Calculated properties

Formula & Symmetry & Case & Theory & Remark & Result & experimental value \\
\hline
Pb$_2$ScAsO$_6$ & Fm$\bar{3}$m & - & MACE-MPA-0 (machine-learned potential) & without LO-TO splitting & highest Γ-point phonon frequency 707 cm^-1 & - \\
Mo$_2$W$_5$ & I4/mmm & biaxially strained by +2.4% in the (001) plane, cell otherwise fixed & PET-MAD-S 1.6 (machine-learned potential) & - & ΔE vs. the undeformed cell 29.24 meV atom⁻¹; average in-plane stress (tensile positive) 11.86 GPa & - \\
Ga3Al2BN6 & Cm & - & LDA & - & conduction-band effective mass 0.29 m_0 & - \\
MnInO$_3$ & P6$_3$/mmc & alternating spin-up and spin-down (0001) planes & LDA+U & doubtful: it includes the strain energy of another functional's geometry & energy relative to the FM-initialized state 5.13 meV per Mn atom & - \\
MnMgO$_3$ & I4/mcm & - & RPBE & - & largest atomic spin magnetic moment 2.476 Bohr magnetons & MnMgO3 (R-3): ordered moment 2.527 μB (for Mn, 3 K, powder neutron diffraction) \\
bismuth-IV & - & biaxially strained by +1% in the (001) plane, cell otherwise fixed & PBE & - & average distance from each atom to its closest neighbor 3.325 angstrom; shortest Bi–neighbor distance in the first coordination shell 3.315 angstrom; largest Bi–ligand distance in the first coordination shell 3.844 angstrom & - \\
TeSO$_6$ & I4/mmm & at 7.5 GPa & PBEsol & doubtful & electronic density of states near the Fermi level (within about 0.4 eV) 0.276 states/eV per atom & - \\
ferroelectric orthorhombic hafnium oxide & - & +1% uniaxial deformation along [100] & PBE & - & conduction-band effective mass 1.80 m_0 & - \\
GeV$_4$C$_4$Sn & P3m1 & - & AM05 & doubtful: it includes the strain energy of another functional's geometry & formation energy per atom 0.3 eV/atom & - \\
low cristobalite (silica) & - & - & BKS (force field) & - & mean atomic volume 13 Å³/atom & volume 14.27 Å³/atom (diffraction) \\
WSSe & - & free-standing 2D crystal, ε$_{xx}$ = +1.5%, other strain components zero, x ∥ shortest lattice vector & PBEsol & - & theoretical smallest direct gap 1.734 eV & - \\
Sn$_2$ZnHgO$_6$ & R3 & - & PBE0@PBE & - & theoretical smallest direct gap 2.738 eV & - \\